hybrid DFT (HSE06) predicts that KSrSiTe<sub>3</sub> (C2/m, no. 12) has a calculated least direct gap of 2.81 eV and a calculated band gap with spin-orbit coupling of 2.65 eV.
hybrid DFT (HSE06) predicts that CuAu-ordered InAlAs<sub>2</sub> has a calculated least direct gap of 1.47 eV and a calculated band gap with spin-orbit coupling of 1.35 eV.
hybrid DFT (HSE06) predicts that Ba<sub>4</sub>SrH<sub>4</sub>(CN<sub>2</sub>)<sub>3</sub> (R-3m, no. 166) has a calculated least direct gap of 4.26 eV and a calculated band gap with spin-orbit coupling of 3.97 eV.
hybrid DFT (HSE06) gives Mg<sub>18</sub>Ti<sub>6</sub>O<sub>23</sub> (Pmmm, no. 47) a calculated least direct gap of 1.26 eV.
hybrid DFT (HSE06) gives CuGaW2O8 (C2/c) a calculated least direct gap of 2.21 eV, a calculated band gap with spin-orbit coupling of 2.10 eV, a density of 7.97 g/cm³ and an energy above competing phases of 50 meV/atom.
hybrid DFT (HSE06) predicts that InAlO<sub>3</sub> (P6<sub>3</sub>/mmc, no. 194) has a calculated least direct gap of 4.39 eV and a calculated band gap with spin-orbit coupling of 4.06 eV.
hybrid DFT (HSE06) gives AuTaO<sub>4</sub> (P2/c, no. 13) a calculated least direct gap of 2.71 eV.
hybrid DFT (HSE06) predicts that ZnBeS2 (Pna21) has a calculated least direct gap of 4.73 eV.
hybrid DFT (HSE06) predicts that K<sub>3</sub>NaSn<sub>2</sub>S<sub>6</sub> (C2/m, no. 12) has a calculated least direct gap of 2.73 eV and a calculated band gap with spin-orbit coupling of 2.54 eV.
hybrid DFT (HSE06) gives CuAlSi<sub>2</sub>As<sub>4</sub> (Pmn2<sub>1</sub>, no. 31) a calculated least direct gap of 0.85 eV and a calculated band gap with spin-orbit coupling of 0.70 eV.
hybrid DFT (HSE06) predicts that Cd3(CO3)2 (R-3c) has a calculated least direct gap of 4.06 eV, a calculated band gap with spin-orbit coupling of 4.05 eV, a density of 4.55 g/cm³ and an energy above competing phases of 172 meV/atom.
DFT (r2SCAN) gives ZnO (Immm, no. 71) a calculated least direct gap of 1.20 eV. As measured, ZnO (wurtzite, P63mc) has a band gap of 3.4 eV (300 K).
hybrid DFT (HSE06) gives K8HC13O(OH)7 (P-1) a calculated least direct gap of 0.66 eV.
hybrid DFT (HSE06) gives GeS<sub>2</sub> (I-42d, no. 122) a calculated least direct gap of 3.83 eV and a calculated band gap with spin-orbit coupling of 3.69 eV. In the lab, GeS2 (phase not stated) shows a band gap of 3.4 eV.
hybrid DFT (HSE06) gives TiO<sub>2</sub> (P2<sub>1</sub>/c, no. 14) a calculated least direct gap of 3.95 eV, a density of 4.35 g/cm³ and an energy above competing phases of 33 meV/atom. When TiO2 (anatase, I41/amd) is measured, the smallest direct gap is 3.98 eV (experiment quoted from earlier work). When TiO2 (phase not stated) is measured, the density is 4.26 g/cm³ (theoretical density).
hybrid DFT (HSE06) predicts that KInF<sub>3</sub> (P2<sub>1</sub>/c, no. 14) has a calculated least direct gap of 4.42 eV and a calculated band gap with spin-orbit coupling of 4.16 eV.
hybrid DFT (HSE06) predicts that HgGaO<sub>2</sub> (P-1, no. 2) has a calculated least direct gap of 1.46 eV and a calculated band gap with spin-orbit coupling of 0.27 eV.
DFT (r2SCAN) gives SrNbO<sub>3</sub> (C222<sub>1</sub>, no. 20) a calculated least direct gap of 0.26 eV.
hybrid DFT (HSE06) gives Cd<sub>7</sub>(BF<sub>4</sub>)<sub>2</sub>S<sub>6</sub> (P-4, no. 81) a calculated least direct gap of 2.44 eV.
HSE06+D3 gives MoS<sub>2</sub> (P6<sub>3</sub>/mmc, no. 194) a calculated least direct gap of 2.27 eV, a density of 5.33 g/cm³ and an energy above competing phases of -258 meV/atom. Experimentally, it has a density of 5.06 g/cm³ (molybdenite).
hybrid DFT (HSE06) gives Rb<sub>2</sub>Ge<sub>2</sub>SiO<sub>7</sub> (Cc, no. 9) a calculated least direct gap of 4.88 eV.
hybrid DFT (HSE06) predicts that Ba5PS3 (P2/m) has a calculated least direct gap of 0.61 eV.
hybrid DFT (HSE06) predicts that LaIrS3 (Pnma) has a calculated least direct gap of 1.58 eV and a calculated band gap with spin-orbit coupling of 1.46 eV.
hybrid DFT (HSE06) predicts that YMgB<sub>5</sub>O<sub>10</sub> (P2<sub>1</sub>/c, no. 14) has a calculated least direct gap of 8.01 eV.
hybrid DFT (HSE06) gives HfTiO4 (I41/a) a calculated least direct gap of 5.12 eV and a calculated band gap with spin-orbit coupling of 4.97 eV. Experimentally, HfTiO4 (orthorhombic, Pbcn) has an optical gap of 3.42 eV (film, annealed, indirect allowed transition, XPS Hf:Ti 0.38:0.62, optical absorption).
hybrid DFT (HSE06) gives Mg<sub>8</sub>Sn<sub>3</sub>Se<sub>14</sub> (P2/c, no. 13) a calculated least direct gap of 1.14 eV.
r2SCAN+rVV10 predicts that Si<sub>2</sub>SeS<sub>3</sub> (P4<sub>2</sub>/nmc, no. 137) has a calculated least direct gap of 1.87 eV.
hybrid DFT (HSE06) gives VS (P2/c, no. 13) a calculated least direct gap of 2.52 eV.
hybrid DFT (HSE06) gives K<sub>6</sub>O(SO<sub>4</sub>)<sub>2</sub> (Fm-3m, no. 225) a calculated least direct gap of 3.78 eV, a density of 2.32 g/cm³ and an energy above competing phases of -2 meV/atom.
hybrid DFT (HSE06) gives Ba<sub>2</sub>SrTeO<sub>6</sub> (R-3, no. 148) a calculated least direct gap of 5.41 eV and a calculated band gap with spin-orbit coupling of 5.29 eV.
DFT (r2SCAN) predicts that Cs<sub>4</sub>KVWO<sub>4</sub>F<sub>8</sub> (Pmm2, no. 25) has a calculated least direct gap of 3.59 eV and a calculated band gap with spin-orbit coupling of 3.52 eV.
hybrid DFT (HSE06) gives BaPr2NiO5 (P4/mbm) (remark: 4f levels left out) a calculated least direct gap of 4.33 eV and a calculated band gap with spin-orbit coupling of 4.12 eV.